Calculations on Zintl phase NaTl with r2SCAN yield a volume of 26.2 Å³ per atom. Experiment gives it a volume of 26.19 Å³/atom (diffraction).
With r2SCAN+rVV10, we obtain for Li3Ag3Sn (space group #176) a volume of 16.9 Å³ per atom.